DFT results

With r2SCAN, we obtain for ordered Sr0.5Ca0.5UO4 (P21/m) a bulk modulus of 150 GPa. Calculations on ordered CdSe0.75S0.25 (I-42m) with r2SCAN yield a volume of 28 Å³ per atom. Experimentally, Mg0.75Cd0.25Te (alloy, F-43m) has a band gap of 2.8 eV (film). Calculations on ordered Mg0.75Cd0.25Te (P-4m2) with HSEsol yield a computed least direct gap of 2.70 eV, a computed band gap with spin-orbit coupling of 2.41 eV, a density of 4.32 g/cm³ and an energy above competing phases of 3 meV/atom. Calculations on MgPb3Se4 (R-3m) with r2SCAN+rVV10 yield a shear modulus of 29 GPa and a Young's modulus of 75 GPa. With a learned potential, on a structure that the potential relaxed and DFT didn't, we obtain for Zr3Na2O7 (P21/m) a volume by a learned potential, on a structure that it relaxed and DFT didn't of 14.65 Å³ per atom, a formation energy by a learned potential, on a structure that it relaxed and DFT didn't of -3.218 eV per atom and an energy above rivals by a learned potential, on a structure that it relaxed and DFT didn't of 118 meV per atom. Measurements on SnSe2 (P-3m1) find a volume of 25.64 Å³/atom (diffraction). Calculations on 1T-SnSe2 (P-3m1) with r2SCAN+rVV10 yield a volume of 26 Å³ per atom. With r2SCAN, we obtain for TaTi2HfC3N (R3m) an energy of formation of -1.2 eV per atom. Calculations on AlZn2AgTe4 (I-42m) with r2SCAN yield a density of 5.43 g/cm³, an energy above competing phases of 5 meV/atom and a cohesive energy of 2.81 eV/atom. With HSE06 with spin-orbit coupling where it matters, over all directions, we obtain for SnGa4ZnSi3O15 (P21/m) (carriers: electrons) a mean electron mass of 0.46 electron masses. With G0W0 with the Bethe-Salpeter equation (from r2SCAN), we obtain for Dy4O5S (P-3m1) (remark: 4f levels left out) an energy of the lowest direct exciton by G0W0 and the Bethe-Salpeter equation of 4.80 eV and a computed binding energy of the exciton that the optical gap counts of 0.37 eV. With an optimally tuned hybrid (PBE-based, with a spin-orbit correction), we obtain for ScSiTeSe2 (P-1) a computed excess of the least direct gap over the band gap, by the optimally tuned hybrid of 0.23 eV. Calculations on ordered Ba0.5Ca0.5MgNbN3 (Pmmn) with r2SCAN yield a volume of 14 Å³ per atom. Calculations on WReSi4 (Cmmm) with r2SCAN yield a net moment of 0.0 μB per atom. Calculations on zincblende magnesium telluride with HSEsol yield a net moment of 0.0 μB per atom. With r2SCAN, we obtain for the V2PaSi2C(116) surface (I4/mmm) a work function of 4.3 eV. With r2SCAN+rVV10, we obtain for LaSrTe2 (P4/mmm) a computed band gap of 0.0 eV.